Simulation summary

| crystal | symmetry | case | functional | remark | result | expt. |
|---|---|---|---|---|---|---|
| PbHgTe₂ | P3m1, trigonal | - | PBEsol | - | ΔE_f -0.1 eV/atom | - |
| CaV₂B₂O₇ | R-3c, rhombohedral | - | PBE+U | - | magnetization M 0.0 μ_B/atom | - |
| Sb2O5 | P21/c | +0.8% biaxial strain in the (100) plane | r2SCAN | - | computed minimum vertical band gap 0.977 eV | - |
| M-type LuTaO4 | C2/c | - | PBEsol | - | closest interatomic contact involving tantalum 1.871 Å | - |
| half-Heusler TaFeSb | F-43m, cubic | - | PBE | - | mass density 11.29 g/cm3; mean nearest-neighbour (NN) spacing 2.577 Å; lattice parameter along the a axis 5.952 Å; average distance from the Ta site to its 4 nearest neighbors 2.577 Å | a = 5.938 Å (cubic half-Heusler, ceramic, powder XRD) |
| CdMgSSe | P3m1, trigonal | - | PBE+D4 | - | average electron effective mass 0.16 m₀ | - |
| BeSO₄ | I-4, tetragonal | - | GW (G₀W₀@PBE) | - | computed minimum vertical band gap 10.30 eV | - |
| Y₃InGa₃AlN₈ | Pm, monoclinic | +1% uniaxial strain along [001] | PBE | - | largest In–ligand distance in the first coordination shell 2.198 Å; avg. transverse strain ε_T -0.377 % | - |
| ordered Sc₀.₅In₀.₅N | C2/m, monoclinic | +1.5% biaxial strain in the (001) plane | PBEsol | doubtful | directionally averaged hole effective mass (harmonic mean) 0.603 m₀ | - |
| HfSnS4 | P2/m | +3% biaxial strain in the (100) plane | PBE+D3(BJ) | - | lattice parameter along the a axis 5.639 Å; cell length b 3.733 Å; c lattice constant 6.549 Å; mass density 5.127 g/cm3; mean nearest-neighbour (NN) spacing 2.573 Å; minimum distance from S to its nearest neighbors 2.559 Å | - |
| GaScAl₂N₄ | R-3m, rhombohedral | - | PET-OMat-S (machine-learned potential) | - | ΔE_f -1.1 eV/atom | - |
| CuZnSn₂O₆ | R3, rhombohedral | at 4 GPa | MACE-MPA-0 (machine-learned potential) | - | average volume per atom 12 Å³/atom | - |
| Ti₄N₄SO | Cm, monoclinic | - | SevenNet-0+D3(BJ) (machine-learned potential) | - | average volume per atom 16 Å³/atom | - |
| SnSSe | P3m1, trigonal | P3m1 order with 40% unlike pairs | r2SCAN+D3(BJ) | - | average volume per atom 25 Å³/atom | - |
| CaHfCd₂Sn₄ | P4/mmm, tetragonal | - | rev-vdW-DF2 | - | G_VRH 14.94 GPa; E_Hill 40.88 GPa; stiffness matrix element C11 68.13 GPa; stiffness matrix element C12 51.32 GPa; stiffness matrix element C13 37.17 GPa; stiffness matrix element C33 79.08 GPa | - |
| BaMgGa₄ | Pmmm, orthorhombic | - | PBEsol | doubtful: it includes the strain energy of another functional's geometry | ΔE_f -0.2 eV/atom | - |
| Pb₃F₅I | Cmc2₁, orthorhombic | +2.4% shear strain between [010] and [100] | PBEsol | - | directionally averaged hole effective mass (harmonic mean) 1.470 m₀; strain energy 0.088 meV per atom; stress in shear 0.092 GPa | - |
| Pt₆PbSb | P4/mmm, tetragonal | -0.75% uniaxial strain along [110] | PBE | - | lattice parameter along the a axis 4.107 Å; c lattice constant 8.197 Å; mass density 18.01 g/cm3; mean nearest-neighbour (NN) spacing 2.867 Å; minimum distance from Pt to its nearest neighbors 2.860 Å; largest Pt–ligand distance in the first coordination shell 2.943 Å | - |
| face-centered cubic Re | - | - | PET-OMAD-S (machine-learned potential) | - | average volume per atom 15 Å³/atom | Re (P63/mmc): volume = 14.71 Å³/atom (diffraction) |
| GaAlO₃ | Cm, monoclinic | -0.75% biaxial strain in the (100) plane | PBEsol | - | lattice parameter along the a axis 12.16 Å; cell length b 2.960 Å; c lattice constant 5.680 Å; mass density 4.835 g/cm3; mean nearest-neighbour (NN) spacing 1.823 Å; minimum distance from Ga to its nearest neighbors 1.819 Å | - |
| Li₇TaO₆ | R3, rhombohedral | +1.5% uniaxial strain along [0001] | HSE06@PBE | - | computed bandgap energy 6.5 eV | - |
| m-ZrO₂ | - | - | LDA | - | average volume per atom 11 Å³/atom | volume = 11.70 Å³/atom (diffraction) |
| CdSnSe2 | P-6m2 | - | MACE-MPA-0 (machine-learned potential) | doubtful: it includes the strain energy of another functional's geometry | ΔE_f -0.3 eV/atom | - |
| Hf₄Sn₂SiGeO₁₆ | P-4m2, tetragonal | - | r2SCAN | - | ΔE_f -2.9 eV/atom | - |